Formula & Symmetry & Functional & Volume per atom [Å3/atom] & measured \\
\hline
WRh3 & I4/mmm & mBEEF & 13.8 & WRh3 (P63/mmc): volume = 14.00 Å³/atom (diffraction) \\